Calculated properties

formula & space group & experiment & method & incompressibility [GPa] \\
\hline
C$_3$PbTi$_4$ & P6$_3$/mmc & - & DFT (r2SCAN) & 175 \\
InN$_2$Ni$_6$Tl & Fm-3m & - & DFT (r2SCAN) & 199 \\
C$_4$MoW$_3$ & Fmm2 & - & DFT (r2SCAN) & 395 \\
FeNiSi4 & I41/amd & - & DFT (r2SCAN) & 188 \\
Pd$_5$RhTe$_4$ & C2 & - & DFT-PBEsol & 103 \\
AlAs$_2$Cs$_4$Li$_3$Te$_2$ & Pccm & - & r2SCAN+rVV10 & 21 \\
Mg2Ta2Mo3N8 & Cmcm & - & DFT (r2SCAN) & 269 \\
Hg3Zn3Se4S2 & I-42d & - & r2SCAN+rVV10 & 64 \\
Nb3SbSe6 & P6322 & - & r2SCAN+rVV10 & 68 \\
NaNbS$_6$ & Cmcm & - & DFT (r2SCAN) & 19 \\
CsTi$_3$GaSb$_4$ & P6/mmm & - & r2SCAN+rVV10 & 31 \\
Be$_3$O$_7$Zr$_2$ & P-42$_1$m & - & DFT (r2SCAN) & 200 \\
AgPtRe & R-3m & - & DFT (r2SCAN) & 212 \\
SiTi$_2$ & I4/mcm & - & DFT-PBEsol & 149 \\
O$_9$Si$_4$Sr & C2/m & - & DFT (r2SCAN) & 44 \\
GaNaO$_6$Si$_2$ & I4$_1$/a & GaNaO6Si2 (clinopyroxene, C2/c): bulk modulus 122 GPa (300 K) & DFT (r2SCAN) & 54 \\
BNZr$_4$ & P4$_1$22 & - & DFT (r2SCAN) & 125 \\
Hf$_2$N$_2$Te & Immm & - & DFT (r2SCAN) & 123 \\
HgO$_4$Si$_2$ & F-43m & - & DFT (r2SCAN) & 159 \\
Al$_3$CrMoSi & C2 & - & DFT (r2SCAN) & 139 \\
Ir$_{16}$LiO$_{48}$Sr$_7$ & Cm & - & DFT (r2SCAN) & 94 \\
AlO$_6$Ti$_3$ & R-3 & - & DFT (r2SCAN) & 195 \\
CsK3Mg4F12 & Cmcm & - & DFT (r2SCAN) & 61 \\
RuSi$_{31}$ & I-43m & - & DFT (r2SCAN) & 98 \\
Ca$_5$Pt$_2$ & C2/c & - & DFT (r2SCAN) & 38 \\
Al$_3$I$_6$Sb & Cm & - & r2SCAN+rVV10 & 14 \\
Ni2CuIn6 & I4/mmm & - & DFT (r2SCAN) & 85 \\
B$_2$C$_{14}$CsLi & Pmmm & - & DFT (LDA) & 121 \\
HfN2 & Pa-3 & - & DFT (r2SCAN) & 249 \\
Li2BiCu4O8 & I4/mmm & - & DFT (r2SCAN) & 115 \\
Al$_2$CoNi & Fm-3m & - & DFT (r2SCAN) & 173 \\
MnTi4GeO12 & Cmmm & - & r2SCAN+U & 238 \\